Computed values

rutile lead(IV) oxide, -2.4% biaxial strain in the (100) plane
functional: PBEsol
lowest optical phonon at the zone centre (negative if imaginary): 85.02 cm⁻¹

MgLuCu2 (space group Fm-3m)
functional: LDA
remark: without LO-TO splitting
top optical phonon: 251 cm-1

TaCu3 (space group I4/mmm), on the lattice of TaNi3
functional: r2SCAN
remark: without LO-TO splitting
top optical phonon: 269 cm-1

orthorhombic TaYN2O (space group Pmc2_1, No. 26)
functional: r2SCAN
mean electron mass: 0.65 m_e

tetragonal K4SSe (space group P4/mmm, No. 123)
functional: r2SCAN
remark: doubtful
hole mass (harmonic mean over directions): 3.130 m_e

cubic cesium tetrahydroaluminate (space group F-43m, No. 216)
functional: HSE06
Poisson's ratio (Hill average): 0.245
longitudinal speed of sound in a polycrystal: 2.506 km/s
transverse speed of sound in a polycrystal: 1.456 km/s
elastic Debye temperature: 172.3 K

monoclinic Nb2Mg3O8 (space group C2/m, No. 12)
functional: HSE06
volume: 11.8 Å³/atom

tetragonal Cu3Au4 (space group I4/mmm, No. 139)
functional: PBEsol
volume: 14.6 Å³/atom

RbTaO3 (space group Cmmm)
functional: HSE06+BSE
refractive index at 589 nm with excitons: 2.270

tetragonal W4La2SiGe3C2 (space group I4mm, No. 107), -1.6% uniaxial strain along [110]
functional: PET-MAD-S 1.6 (machine-learned potential)
energy relative to the unstrained cell: 5.001 meV/atom
uniaxial stress, positive in tension: -6.096 GPa

orthorhombic Cu3Ni (space group Cmmm, No. 65)
functional: EAM (force field)
volume: 11.6 Å³/atom

Ga3P2As (space group I-4m2), -3% biaxial strain in the (001) plane, other dimensions held
functional: GFN1-xTB (tight binding)
energy relative to the unstrained cell: 19.98 meV/atom
mean in-plane stress, positive in tension: -5.009 GPa

4H-silicon carbide, -1% biaxial strain in the (10-10) plane
functional: HSE03
calculated band gap: 2.90 eV
experiment: unstrained SiC (4H, P63mc): band gap 3.1 eV (298 K)

orthorhombic iron monoaluminide (space group Imma, No. 74), at 2 GPa
functional: PBEsol
density of states within about 0.2 eV of the Fermi level: 0.852 states/eV per atom
mean Fermi velocity: 2.746 10⁵ m/s
spin polarisation near the Fermi level: -26.93 %
largest spin moment on one atom: 1.710 μB
experiment: FeAl (Pm-3m) at ambient pressure: ordered moment 0 μB (for Fe)

BaMgCu2P2 (space group P-3m1)
functional: HSE12s
elastic constant C44: 38.69 GPa
Poisson's ratio (Hill average): 0.273
longitudinal speed of sound in a polycrystal: 4.964 km/s
transverse speed of sound in a polycrystal: 2.775 km/s
elastic Debye temperature: 345.1 K

monoclinic HfSn2SiS2Se6 (space group Cm, No. 8)
functional: r2SCAN+D3(BJ)
energy of formation: -0.69 eV/atom

tetragonal gallium vanadate (space group I-4, No. 82), at 2 GPa
functional: r2SCAN
lowest optical phonon at the zone centre (negative if imaginary): 126.8 cm⁻¹

tetragonal Ba3SiSe5 (space group I4/mcm, No. 140)
functional: r2SCAN
lowest optical phonon at the zone centre (negative if imaginary): 37.42 cm⁻¹

tetragonal Ti3Te2 (space group I4/mmm, No. 139), on the lattice of Hf3Te2
functional: r2SCAN+D3(BJ)
lowest optical phonon at the zone centre (negative if imaginary): 51.00 cm⁻¹

TaWC (space group Cm)
functional: r2SCAN
density of states within about 0.2 eV of the Fermi level: 0.343 states/eV per atom

tetragonal AgNa2PO4 (space group I-42m, No. 121)
functional: PBEsol
elastic Debye temperature: 332.9 K

orthorhombic InB3P2As2 (space group Amm2, No. 38)
functional: LDA
remark: without LO-TO splitting
top optical phonon: 708 cm-1

In3TeIS (space group P3m1), on the lattice of In3TeSeS
functional: PBEsol
Drude plasma energy (mean over directions): 4.335 eV
Drude plasma energy (in the basal plane): 4.581 eV
Drude plasma energy (along c): 3.794 eV
resistivity times mean free path, ρλ (mean over directions): 17.94 10⁻¹⁶ Ω m²
resistivity times mean free path, ρλ (in the basal plane): 16.34 10⁻¹⁶ Ω m²
resistivity times mean free path, ρλ (along c): 22.30 10⁻¹⁶ Ω m²

monoclinic TlMoOCl4 (space group C2, No. 5)
functional: rVV10
volume: 23.9 Å³/atom

Fe2SnGe (space group P4/mmm)
functional: r2SCAN+SOC
density of states within about 0.2 eV of the Fermi level: 0.375 states/eV per atom

tetragonal CuAu3 (space group I4/mmm, No. 139)
functional: EAM (force field)
lowest optical phonon at the zone centre (negative if imaginary): 82.83 cm⁻¹

monoclinic InLuO3 (space group P2_1/m, No. 11), on the lattice of LuYO3
functional: PBEsol
lowest optical phonon at the zone centre (negative if imaginary): 84.56 cm⁻¹
mean electronic relative permittivity: 4.282
long-wavelength refractive index (mean over directions): 2.069

CaMgO2 (space group P3121)
functional: HSE06
lowest optical phonon at the zone centre (negative if imaginary): 53.59 cm⁻¹

rhombohedral AlGa2Tl2Sb5 (space group R3m, No. 160)
functional: HSE06
calculated band gap: 0.00 eV

tetragonal Al2InNP2 (space group I-4m2, No. 119), -1.5% uniaxial strain along [001]
functional: TPSSh
calculated band gap: 1.05 eV

cubic VSi (space group P2_13, No. 198), on the lattice of WSi
functional: r2SCAN
mean distance to the nearest neighbour: 2.441 Å
mean distance from the V site to its 13 nearest neighbours: 2.781 Å

monoclinic TlRb2CO3F (space group P2_1/m, No. 11)
functional: PBEsol
mean electron mass: 0.87 m_e